red ZnP2: calculated and measured properties

Direct gap. Experiment gives 2.46 eV (smallest direct gap, optical spectra). Calculations give 1.45 eV with PBEsol+D3, 2.28 eV with HSE06, 1.47 eV with PBEsol, 2.61 eV with HISS, 2.39 eV with GW (G₀W₀@r²SCAN), 1.53 eV with PBE, 1.75 eV with r2SCAN, 1.50 eV with AM05+U, 2.36 eV with DD-r²SCANH, 2.48 eV with evGW0 from r²SCAN, 1.46 eV with LDA, 1.82 eV with EV93, 2.29 eV with HSE06@PBE and 2.16 eV with MS0.

Bulk modulus. Measurements give 62.91 GPa (listed as experimental) and 63.6 GPa (single crystal, ultrasonic velocities). Calculations give 77 GPa with r2SCAN and 80 GPa with r²SCAN+rVV10.

Shear modulus. In the lab it is 39.3 GPa (single crystal, ultrasonic velocities). Calculations give 47 GPa with r²SCAN+rVV10 and 47.5 GPa with r2SCAN.

Lattice constant a. In the lab it is 5.07 Å (tetragonal), 5.08 Å (tetragonal) and 5.066 Å (diffraction). Calculations give 5.027 Å with PBEsol and 5.059 Å with r2SCAN.

Formation energy. Experiment gives -101.7 kJ/mol, or -0.3513 eV/atom (formation enthalpy, tetragonal, 298 K). Calculations give -0.326 eV/atom with HSE06, -0.336 eV/atom with PET-MAD-S 1.6 (machine-learned potential), -0.331 eV/atom with r2SCAN, -0.31 eV/atom with r²SCAN+rVV10, -0.246 eV/atom with PET-OMat-S (machine-learned potential) and -0.241 eV/atom with PBEsol.

C66. Experiment gives 52.1 GPa (by ultrasound, on a single crystal). Calculations give 67 GPa with r2SCAN.

Lattice constant c. Measurements give 18.65 Å (tetragonal), 18.69 Å (primitive tetragonal, X-ray diffraction) and 18.668 Å (tetragonal). Calculations give 18.44 Å with r2SCAN and 18.37 Å with PBEsol.

Density. Experiment gives 3.51 g/cm³ (tetragonal). Calculations give 3.62 g/cm³ with r²SCAN+rVV10, 3.59 g/cm³ with r2SCAN, 3.53 g/cm³ with HSE06 and 3.644 g/cm³ with PBEsol.

C11. Measurements give 102.1 GPa (single crystal, ultrasonic velocities). Calculations give 126 GPa with r2SCAN.

Band gap. Experiment gives 2.14 eV (300 K, indirect absorption edge), 2.22 eV (4.2 K, indirect absorption edge), 2.18 eV (single crystal, 293 K) and 2.21 eV (optical spectra). Calculations give 2.19 eV with HSE06, without spin-orbit coupling, 2.16 eV with HSE06, 1.64 eV with r2SCAN, 2.48 eV with HISS, 1.32 eV with PBEsol, 2.44 eV with GW (G₀W₀@HSE06), 1.38 eV with PBE, 2.26 eV with GW (G₀W₀@r²SCAN), 2.04 eV with TASK, 1.64 eV with r²SCAN+D3(BJ), 2.20 eV with DD-r²SCANH with spin-orbit coupling, 2.16 eV with HSE06@PBE, 1.37 eV with AM05+U and 1.35 eV with LDA.